LuZr (space group Cm), uniaxial strain ε = -0.8% along [010] by DFT-PBEsol -> volume 24.5 Å³/atom
ScNi4Sb2 (space group P42/mnm) by DFT-PBE -> lattice constant a 7.263 Å, lattice constant c 4.121 Å
ZrSnS4, ultrathin sheet by DFT-r2SCAN -> electron affinity 6.25 eV
NaYAsBr (space group R3m), -2% biaxial strain parallel to (0001) by DFT (LDA) (remark: without LO-TO splitting) -> top optical phonon 221 cm-1
Ru3Co (space group Imm2), uniaxial strain ε = +3% along [010] by PET-OMat-S (machine-learned potential) -> energy relative to the unstrained cell 15.21 meV/atom, uniaxial stress, positive in tension 12.53 GPa
NaLiBi2O6 (space group R3), on the lattice of NaLiNb2O6 by HSE06@PBE -> calculated smallest direct gap 3.141 eV
SnBi2Te4, ultrathin sheet by DFT-HSE06 -> electron affinity 4.21 eV
LiInO2 (space group R-3m), +1.5% uniaxial strain along [0001] by PBE+D3(BJ) -> volume 11.2 Å³/atom
AlSb (space group Cmcm) by r2SCAN+D3(BJ)+SOC -> calculated band gap 0.00 eV; vs measured: AlSb (F-43m): band gap = 1.6 eV (300 K)
TiMoCoNi (space group F-43m), on the lattice of TiMoCoAl by RPBE -> net moment 0.10 μB/atom
In6GaPAs6 (space group Imm2) by DFT (LDA) -> energy of formation -0.22 eV/atom
Ga7P6As (space group R3m) by PET-MAD-S 1.6 (machine-learned potential) -> lowest optical phonon at the zone centre (negative if imaginary) 41.61 cm⁻¹
SnSi11 (space group Pmm2) by DFT-HSE06 (remark: doubtful: the step to a band edge, which was taken from another method's bands, may not hold here) -> calculated band gap 0.79 eV
Cd2AsBr (space group P3m1) by optB88-vdW (remark: without LO-TO splitting) -> top optical phonon 197 cm-1
WNb3Se4Te4 (space group P3m1) by DFT (LDA) (remark: doubtful) -> density of states within about 0.4 eV of the Fermi level 0.646 states/eV per atom
CaAg4Bi2 (space group R-3m) by DFT-PBE -> density of states within about 0.2 eV of the Fermi level 0.179 states/eV per atom
PbO (space group Pmn21) by DFT (LDA) -> volume 17.7 Å³/atom; vs measured: PbO (P4/nmm): volume = 19.64 Å³/atom (diffraction)
MgZn3O4 (space group Amm2), -3% uniaxial strain along [010] by rigid-ion Morse (force field) -> volume 12.1 Å³/atom
Si5Ge3 (space group P-43m), -3% biaxial strain in the (110) plane by DFT-PBEsol -> energy relative to the unstrained cell 23.03 meV/atom, mean in-plane stress, positive in tension -5.747 GPa
Ga3AlAs4 (space group Pmm2) by HSE06@PBE -> calculated band gap 1.56 eV; vs measured: Ga0.75Al0.25As (alloy, F-43m): band gap = 1.81 eV (film, 300 K, direct, reflectivity)
GaAl2PAs2 (space group P3m1), uniaxial strain ε = +1.5% along [0001] by GW (G0W0 from PBE) -> calculated smallest direct gap 1.759 eV
VFe (space group Cmmm) by DFT-PBE -> net moment 0.00 μB/atom; vs measured: VFe (Pm-3m): net moment = 0.41 μB/atom (roughly)
Li2TaNbO6 (space group R-3) by PW91 (remark: doubtful: it includes the strain energy of another functional's geometry) -> energy of formation -2.68 eV/atom
cristobalite-type BPO4 (space group I-4) by DFT-HSE06 -> calculated smallest direct gap 9.535 eV